Q: What does PBE give for zinc-blende MgSe (F-43m)?
A: The theoretical band gap is 2.54 eV.
Measurements on it find a band gap of 4.05 eV (zinc blende, 300 K).

Q: What does PET-OMAD-S (machine-learned potential) give for CdAs2O6 (P-31m) (+1.5% axial strain in the [0001] direction)?
A: The volume is 11.5 Å³ per atom.
Experimentally, unstrained CdAs2O6 (P-31m) has a volume of 10.91 Å³/atom (293 K, diffraction).